With PBE+D3(BJ), we obtain for ordered BiSbS0.5Te1.5Se (Pm, no. 6) a cell volume per atom of 29.7 Å³/atom.
With MACE-MPA-0 (machine-learned potential), we obtain for NbWMo (Fmm2, no. 42) a cell volume per atom of 16.6 Å³/atom.
With GGA-PBEsol, we obtain for MgHgZn4O6 (Cm) a cell volume per atom of 12.7 Å³/atom.
Calculations on ordered Al0.5Ga0.5Cl3 (C2, no. 5) with DFT-LDA yield a cell volume per atom of 21.2 Å³/atom.
Calculations on Na4BiSb3Se8 (R-3m, no. 166) with MACE-MPA-0 (machine-learned potential) yield a cell volume per atom of 26.7 Å³/atom.
Calculations on InCu3O2 (P2) with MACE-MPA-0+D3(BJ) (machine-learned potential) yield a cell volume per atom of 14.7 Å³/atom.
With PET-OMat-S (machine-learned potential), we obtain for ε-Au3In a cell volume per atom of 18.9 Å³/atom. In experiments on it, the volume is 17.98 Å³/atom (diffraction).
Calculations on C (Fmmm) with rVV10 yield a cell volume per atom of 9.0 Å³/atom. As measured, it has a volume of 8.74 Å³/atom (diffraction).
Calculations on ordered Sc2In0.5Ga0.5 (P-6m2, no. 187) with MACE-MPA-0 (machine-learned potential) yield a cell volume per atom of 22.1 Å³/atom.
With SevenNet-l3i5 (machine-learned potential), we obtain for MgZn2O3 (Cm, no. 8) a cell volume per atom of 12.4 Å³/atom.
Calculations on In4Al2PAs5 (Cm, no. 8) with GGA-PBE yield a cell volume per atom of 27.0 Å³/atom.
With GGA-PBEsol, we obtain for LaYScAlO6 (I-4, no. 82) a cell volume per atom of 11.5 Å³/atom.